compound  symmetry  case  theory  result  expt.
AuRh2Ba5  I4/mcm, tetragonal  -  DFT-r2SCAN  real part of the dielectric constant at a wavelength of 633 nm -1.3; imaginary part of the dielectric function at 633 nm 17  -
CdPtPd2  Cmmm, orthorhombic  -  DFT-r2SCAN  mean imaginary part of the interband dielectric function from 800 to 2500 nm 38  -
Pd3In7  Im-3m  -  DFT-r2SCAN  ΔHf -0.46 eV/atom  formation enthalpy = -430 kJ/mol (300 K, high-temperature direct drop calorimetry)
BaRh2SnSb  P4/nmm  119Sn Mössbauer spectrum  DFT-r2SCAN  δ(Sn) relative to CaSnO3 or SnO2 1.83 mm/s; Mössbauer quadrupole splitting of tin 0.91 mm/s; Vzz at the Sn nucleus -11.0 ×10²¹ V/m²; EFG asymmetry parameter η at the Sn site 0.00  -